When HfPd2In in P4/mmm, no. 123 is calculated with PET-OMat-S (machine-learned potential) (remark: without LO-TO splitting), the highest optical phonon frequency at Γ is 150 cm⁻¹.

We ran DFT-LDA on Ti4Se7Te in P3m1, no. 156 and found that its E_form is -1.10 eV atom⁻¹.

We ran HSE on BaCa3S4 in Cmmm, no. 65 and found that its V/N is 25.6 A^3/atom.

We ran r²SCAN on FeRhCo2 in P4/mmm, no. 123 and found that its magnetization M is 1.94 Bohr magnetons per atom.

When MoWO5 in C2/c, no. 15 is calculated with r²SCAN, the mean density of states in a window of roughly ±0.4 eV centred on EF is 0.451 states/eV per atom.

We ran r²SCAN on Au6ZnGa in Cmmm, no. 65 and found that its E_form is -0.08 eV atom⁻¹.

When BaSr2Zn4 in Immm is calculated with PET-OMat-S (machine-learned potential), the V/N is 30.9 A^3/atom.

We ran HSE on KBiSSe in R3m, no. 160 (R3m configuration, 50% heteroatomic pairs) and found that its crystal density is 5.162 g/cc, its average nearest-neighbor distance is 2.952 Å, its lattice parameter along the a axis is 8.398 Å and its c is 22.70 Å.

We ran vdW-DF-cx on Rh2VAl in Fm-3m, no. 225 (remark: doubtful: it includes the strain energy of another functional's geometry) and found that its E_form is -0.63 eV atom⁻¹.

When CCl3F3Ge in C2/m is calculated with rVV10, the mh* (harmonic average over directions) is 2.676 mₑ.

We ran PET-MAD-S 1.6 (machine-learned potential) on Ru4AuGa5 in P4/mmm, no. 123 and found that its E_form is -0.31 eV atom⁻¹.

When V5CN4 in R-3m, no. 166 is calculated with MACE-MPA-0 (machine-learned potential), the bulk modulus B is 288 GPa.

We ran r²SCAN on YRu2Hg3 in P6/mmm (on the lattice of YRu2Zn3) and found that its average nearest-neighbor distance is 2.654 Å and its ⟨dNN⟩ (Hg site, 8-fold coordination) is 2.590 Å.

When Sn3CoNi12 in P4/mmm, no. 123 is calculated with optPBE-vdW (remark: doubtful: it includes the strain energy of another functional's geometry), the E_form is -0.08 eV atom⁻¹.

We ran GGA-PBEsol on Hg2SnGeSb3P in P1, no. 1 and found that its mean density of states in a window of roughly ±0.2 eV centred on EF is 0.059 states/eV per atom.

When HfScIr2 in P42/mmc (+2.4% uniaxial strain along [100]) is calculated with r²SCAN, the theoretical band gap is 0.00 eV.

When MnCo in Pm-3m, no. 221 is calculated with PET-OMat-S (machine-learned potential), the V/N is 11.6 A^3/atom.

When Sr5Te4Se in C2/m, no. 12 is calculated with HSE, the ⟨dNN⟩ (Te site, 6-fold coordination) is 3.331 Å.

We ran r²SCAN on Sc5Bi4S in Immm, no. 71 and found that its mean density of states in a window of roughly ±0.2 eV centred on EF is 0.301 states/eV per atom.

We ran LAK on VPO5 in C2/c, no. 15 and found that its V/N is 11.2 A^3/atom. Experiment gives VPO5 (Pnma) a volume of 11.87 Å³/atom (diffraction).

When SrMgSn2Se4 in Imma, no. 74 (Imma configuration, 46% heteroatomic pairs) is calculated with PET-OMAD-S (machine-learned potential), the E_form is -0.98 eV atom⁻¹.

When TiPt3S3Se5 in P3m1, no. 156 is calculated with r2SCAN+D3(BJ), the V/N is 20.6 A^3/atom.

When UIrGa5 in P4/mmm is calculated with HSE, the largest single-site spin moment (m_max) is 2.357 μB.

We ran GGA-PBEsol on PdFe2Te4 in C2/m, no. 12 and found that its E_form is -0.17 eV atom⁻¹.

We ran rVV10 on Ti2Br5Cl in Amm2 and found that its V/N is 27.5 A^3/atom.

When Ti8AgAuAl6 in I4/mmm is calculated with r²SCAN, the crystal density is 5.449 g/cc, the average nearest-neighbor distance is 2.813 Å, the lattice parameter along the a axis is 3.993 Å, the c is 32.47 Å and the ⟨dNN⟩ (Al site, 12-fold coordination) is 2.830 Å.

When PbFBr in Cmcm is calculated with rVV10 (remark: doubtful), the mh* (harmonic average over directions) is 0.547 mₑ.

When CrPt7 in I4/mmm, no. 139 (uniaxial strain ∥ [001]: +3%, transverse dimensions constant) is calculated with GGA-PBEsol (remark: doubtful), the magnetization M is 0.31 Bohr magnetons per atom.

We ran MACE-MPA-0 (machine-learned potential) on Mg4HfTiO8 in P-1 and found that its Voigt–Reuss–Hill shear modulus is 62.81 GPa, its Young's modulus (Voigt–Reuss–Hill average) is 162.9 GPa, its isotropic Poisson ratio (VRH) is 0.297, its longitudinal acoustic velocity (polycrystalline average) is 7.152 km s⁻¹, its polycrystalline transverse sound velocity is 3.846 km s⁻¹ and its Debye temperature derived from elastic moduli is 549.2 K.

When AgGaTe2 in I4/mcm, no. 140 is calculated with vdW-DF-cx, the V/N is 25.2 A^3/atom. When AgGaTe2 (I-42d) is measured, the volume is 29.51 Å³/atom (diffraction).

When Ga2Se3 in Pnma, no. 62 is calculated with r2SCAN+rVV10, the E_form is -0.59 eV atom⁻¹. In experiments on Ga2Se3 (phase not stated), the formation enthalpy is -406 kJ/mol.

When LiAlC in P63/mmc, no. 194 is calculated with GGA-PBEsol, the minimum optical phonon frequency ω_min at the Γ point (imaginary modes negative) is -119.3 cm⁻¹, the relative permittivity εr (electronic contribution, averaged over directions) is 9.799, the directionally averaged long-wavelength refractive index is 3.130 and the refractive index difference ne − no is 0.503.